First-principles data

Zn2MoO5 (space group No. 5), at 6 GPa; DD-PBE0; theoretical direct gap Eg,dir 3.768 eV
Ga4NAs2P (space group I-42m); DD-RSH-CAM+SOC; theoretical direct gap Eg,dir 0.820 eV
K2CuIrH6 (space group P-3m1), +1% biaxial strain in the (0001) plane; DD-r2SCANH; theoretical direct gap Eg,dir 4.526 eV
montroydite (mercuric oxide) (space group No. 62); HSE06+D3; theoretical direct gap Eg,dir 3.031 eV
BeCuGaSe3 (space group No. 8); revPBE0+SOC; theoretical direct gap Eg,dir 2.445 eV
FrAu3S2 (space group No. 164); r2SCAN; theoretical direct gap Eg,dir 2.675 eV
Mg2SiO4 (magnesium orthosilicate) (space group No. 36), at 20 GPa; HSE06; theoretical direct gap Eg,dir 7.813 eV; vs experiment: Mg2SiO4 (Pnma) at ambient pressure: optical gap = 8.4 eV (optical absorption and reflectivity)
Rb6OTe2 (space group No. 164); PBEsol; theoretical direct gap Eg,dir 1.474 eV